As measured, SnS (Pnma) has a volume of 24.19 Å³/atom (diffraction). SnS (Pnma) was studied in LDA, where its average volume per atom equals 23.0 Å³ per atom.

In the lab, O2Zr (P21/c) shows a volume of 11.88 Å³/atom (diffraction). O2Zr (C2/m, monoclinic) was studied in r2SCAN, where its average volume per atom equals 14.9 Å³ per atom.

Within LDA, RbKCl2 (P4/mmm) is found to have an average volume per atom of 30.2 Å³ per atom.

Within r2SCAN, Cd2ZnS3 (C2) is found to have an average volume per atom of 23.3 Å³ per atom.

Within PBE, ZrTiN2 (C2/m) is found to have an average volume per atom of 10.9 Å³ per atom.

Within MACE-MPA-0 (machine-learned potential), FeCo2Ni2 (C2/m) is found to have an average volume per atom of 11.1 Å³ per atom.

In the lab, LiCuO (I4/mmm) shows a volume of 11.50 Å³/atom (diffraction). LiCuO (I4/mmm) was studied in PET-OMat-S (machine-learned potential), where its average volume per atom equals 11.6 Å³ per atom.

Within PBEsol, CuAu-ordered GaSb0.5As0.5 (P-4m2, tetragonal) is found to have an average volume per atom of 25.7 Å³ per atom.

Within MACE-MPA-0 (machine-learned potential), SnPb2CGe2 (I-4m2) is found to have an average volume per atom of 26.1 Å³ per atom.

Within SevenNet-0+D3(BJ) (machine-learned potential), S2Sn (Pa-3, cubic) is found to have an average volume per atom of 21.3 Å³ per atom.

Within SevenNet-l3i5 (machine-learned potential), Cd2MgO6Zn3 (Cm, monoclinic) is found to have an average volume per atom of 13.8 Å³ per atom.

HfZr3Ni7Ge6 (R-3m) was studied in PBE, where its average volume per atom equals 14.7 Å³ per atom.

As measured, Fe (Fm-3m) has a volume of 11.58 Å³/atom (diffraction). Within PET-OMat-S (machine-learned potential), fcc Fe (Fm-3m, cubic) (remark: not the ground state) is found to have an average volume per atom of 10.3 Å³ per atom.

Sn2SiGeO8 (Immm) was studied in PBEsol, where its average volume per atom equals 10.4 Å³ per atom.

MoSeTe (P6_3mc, hexagonal) was studied in LDA, where its average volume per atom equals 21.4 Å³ per atom.

ordered In0.5Al0.5P0.5Sb0.5 (R3m, rhombohedral) was studied in PET-OMat-S (machine-learned potential), where its average volume per atom equals 28.2 Å³ per atom.

Measurements on GeMnPd (P-62m) find a volume of 15.17 Å³/atom (diffraction). Within MACE-MPA-0 (machine-learned potential), GeMnPd (P-62m, hexagonal) is found to have an average volume per atom of 14.9 Å³ per atom.

In experiments on PbS (Fm-3m), the volume is 26.06 Å³/atom (250 K, diffraction). galena (PbS) (Fm-3m, cubic) was studied in PBE, where its average volume per atom equals 27.0 Å³ per atom.

When ThNi (Pnma) is measured, the volume is 21.61 Å³/atom (diffraction). Within PBEsol, ThNi (Pnma) is found to have an average volume per atom of 20.5 Å³ per atom.

ordered SrHf0.5Ti0.5O3 (Amm2, orthorhombic) was studied in PBEsol, where its average volume per atom equals 13.0 Å³ per atom.

AsHgK2 (P6_3/mmc, hexagonal) was studied in PET-MAD-S 1.6 (machine-learned potential), where its average volume per atom equals 31.5 Å³ per atom.

Within MACE-MPA-0+D3(BJ) (machine-learned potential), AlGa4InSb6 (Cm, monoclinic) is found to have an average volume per atom of 29.7 Å³ per atom.

AgBaCuO2 (C2/c, monoclinic) was studied in r2SCAN, where its average volume per atom equals 17.5 Å³ per atom.

BrCl2CsPb perovskite (P4/mmm, tetragonal) was studied in PBEsol, where its average volume per atom equals 37.1 Å³ per atom.

Experimentally, Si2Ti (Fddd) has a volume of 14.14 Å³/atom (diffraction). C49-Si2Ti was studied in MACE-MPA-0 (machine-learned potential), where its average volume per atom equals 14.3 Å³ per atom.

Within PBEsol, ordered GaP0.5As0.5 (Pmn2_1, orthorhombic) is found to have an average volume per atom of 21.3 Å³ per atom.

Within PBEsol, ordered ZnSn0.5Si0.25Ge0.25N2 (P1, triclinic) is found to have an average volume per atom of 12.0 Å³ per atom.

Experiment gives CaFCl (P4/nmm) a volume of 17.23 Å³/atom (diffraction). rorisite (CaFCl) (P4/nmm) was studied in PET-MAD-S 1.6 (machine-learned potential), where its average volume per atom equals 17.2 Å³ per atom.

In the lab, GeNi (Pnma) shows a volume of 13.40 Å³/atom (diffraction). Within PBE, orthorhombic GeNi (Pnma, orthorhombic) is found to have an average volume per atom of 13.7 Å³ per atom.

Within PET-OMAD-S (machine-learned potential), Mg2LuB6 (Cmmm) is found to have an average volume per atom of 10.0 Å³ per atom.

ordered In0.4Al0.2Ga0.4As0.8Sb0.2 (Cm, monoclinic) was studied in PBE, where its average volume per atom equals 27.4 Å³ per atom.

When GaP (F-43m) is measured, the volume is 20.24 Å³/atom (diffraction). Within PET-OMAD-S (machine-learned potential), wurtzite GaP (P6_3mc, hexagonal) is found to have an average volume per atom of 20.1 Å³ per atom.